formula, space group, system, theory, remark, result, lab value
CsK2Cu3C6, "C2/m, #12", -, HSE06, -, mean electron effective mass 0.54 electron masses, -
Nb3Zn2, "I4/mmm, #139", -, LDA, -, density of states within about 0.2 eV of the Fermi level 0.841 states/eV per atom, -
BaBiPO6, "P312, #149", -, PBEsol+D3(BJ), -, formation energy -1.89 eV per atom, -
CrFe2Ni5, "I4/mmm, #139", -, PBEsol+SOC, doubtful, net magnetic moment 0.65 μB per atom, -
LiLa2FeO6, "R-3, #148", +1.5% axial strain in the [0001] direction, LDA+U, not the ground state, "largest spin moment on one atom 2.526 μB; energy relative to the unstrained cell 1.696 meV/atom; uniaxial stress, positive in tension 3.381 GPa", -
SnSi5Ge6, P3m1, -, PET-OMat-S (machine-learned potential), -, bulk modulus 65 GPa, -
chrome carbide, "Cmcm, #63", -, mTASK, -, theoretical band gap 0.00 eV, "Cr3C2 (Pnma): band gap = 0 eV (metallic, no gap)"
carbon diselenide, "P42/mnm, #136", external pressure of 4 GPa, r²SCAN+D3(BJ), doubtful, hole mass (harmonic mean over directions) 0.494 m_e, -
RhPt5, "P4/mmm, #123", -, PBEsol, -, density of states within about 0.2 eV of the Fermi level 1.777 states/eV per atom, -
Ga7As4Sb3, R3, -, HLE17, -, theoretical band gap 0.16 eV, -
TaRuCoAl, "Pmmm, #47", -, PBEsol, -, density 11.19 g/cm³; mean distance to the nearest neighbour 2.597 Å; lattice constant a 3.054 Å; lattice constant b 4.201 Å; lattice constant c 4.255 Å; mean distance from the Al site to its 12 nearest neighbours 2.735 Å, -
W3AgO8, "C2/m, #12", -, MACE-MPA-0 (machine-learned potential), without LO-TO splitting, highest zone-center phonon frequency 1045 cm⁻¹, -
Mg3TaAu4, "P4/mmm, #123", -, SCAN, -, density of states within about 0.2 eV of the Fermi level 0.347 states/eV per atom, -
Fe2CoPt3, "Cmmm, #65", -, PET-OMat-S (machine-learned potential), -, volume 13.8 Å³ per atom, -
kesterite Cu2ZnSiS4, I-4, on the lattice of Cu2ZnGeS4, AM05, -, mean electron effective mass 0.20 electron masses, -
Ga4AlAs3Sb2, "Imm2, #44", (100) plane strained biaxially by +0.75%, PBEsol, -, "energy relative to the unstrained cell 1.038 meV/atom; mean in-plane stress, positive in tension 0.971 GPa", -
C30H18, "C2/c, #15", external pressure of 4 GPa, HSE06+D3, -, volume 8.6 Å³ per atom, "C30H18 (C2/c) at ambient pressure: volume = 10.65 Å³/atom (296 K, diffraction)"
Pb5S2Te3, "R-3m, #166", -, PBEsol, -, formation energy -0.43 eV per atom, -
Fe3Ni, "Immm, #71", -, PET-OMat-S (machine-learned potential), -, volume 11.5 Å³ per atom, -
Fe3Ni4, R3, -, r2SCAN, -, lattice constant a 6.585 Å; lattice constant c 6.238 Å; density 8.557 g/cm³; mean distance to the nearest neighbour 2.448 Å, -
L12 Pt3Ag, Pm-3m, "+1% uniaxial strain along [110], other dimensions held", PBEsol, -, "mean Fermi velocity 4.261 10⁵ m/s; energy relative to the unstrained cell 1.360 meV/atom; uniaxial stress, positive in tension 3.205 GPa", -
MgV2O5, Cmcm, at 6 GPa, HSE06, -, largest spin moment on one atom 1.023 μB, -
Ni4Cu3, "I4/mmm, #139", (001) plane strained biaxially by -1.5%, r2SCAN, -, net magnetic moment 0.33 μB per atom, -
CuMoSe4, "P1, #1", "P1 ordering, 67% unlike pairs", r2SCAN, doubtful: a label or description may not fit the structure that was computed, density of states within about 0.4 eV of the Fermi level 0.530 states/eV per atom; energy relative to the P-1 order with 0% unlike pairs 52.04 meV/atom, -